Simulation summary

formula  space group  system  functional  remark  result  observed
SbICl6  P-421m  -  rev-vdW-DF2  doubtful  hole mass (harmonic mean over directions) 3.862 m_e  -
GaInN2  R3m  sheared by +2.4% between the [11-20] and [1-100] axes  MS2  doubtful: the gap is so narrow that the bands may be crossed or inverted  computed band gap 0.1 eV  In0.5Ga0.5N (alloy, wurtzite, P63mc): band gap 1.75 eV (film, 295 K, optical absorption)